DFT results

compound	symmetry	system	functional	remark	V/N [Å³ per atom]	experiment
cubic perovskite BaO<sub>3</sub>Ti	-	uniaxial strain ε = +1.5% along [001]	rigid-ion Morse (force field)	-	12.9	unstrained BaO3Ti (Pm-3m): volume = 12.86 Å³/atom (diffraction)
SbFeSe3	R3	-	GGA-PBEsol	-	22.1	-
CuTaS3	Pnma	-	PET-MAD-S 1.6+D3(BJ) (machine-learned potential)	-	19.4	volume = 19.80 Å³/atom (diffraction)
Zn2HfSnO6	R3	-	GGA-PBE	-	11.9	-
AsLaP<sub>2</sub>	C2/m, monoclinic	(010) plane strained biaxially by +3%	GGA-PBEsol	-	21.3	-
FNaNb<sub>4</sub>O<sub>5</sub>	P4/mmm, tetragonal	(001) plane strained biaxially by +2%	r²SCAN	-	13.3	-
Al1 F6 K1 Rb2	No. 225	-	GGA-PBEsol	-	16.4	-
C<sub>2</sub>TaW	P4/mmm, tetragonal	(001) plane strained biaxially by -0.75%	PET-OMAD-S (machine-learned potential)	-	10.5	-
AsCdIZn	R3m, rhombohedral	-	PBEsol+D3(BJ)	-	28.7	-
Ru<sub>6</sub>Ta<sub>5</sub>Ti	P2/m, monoclinic	(010) plane strained biaxially by -1%	GGA-PBE	-	15.6	-
layered perovskite KLaO<sub>4</sub>Ti	-	(001) plane strained biaxially by -1%	GGA-PBEsol	-	13.9	unstrained KLaO4Ti (P4/nmm): volume = 14.20 Å³/atom (298 K, diffraction)
Mg<sub>2</sub>Sb<sub>2</sub>Yb	P-3m1, trigonal	-	PET-OMat-S (machine-learned potential)	doubtful: it relaxed to a cell whose proportions differ from the given one's by over 8%	26.9	volume = 28.24 Å³/atom (diffraction)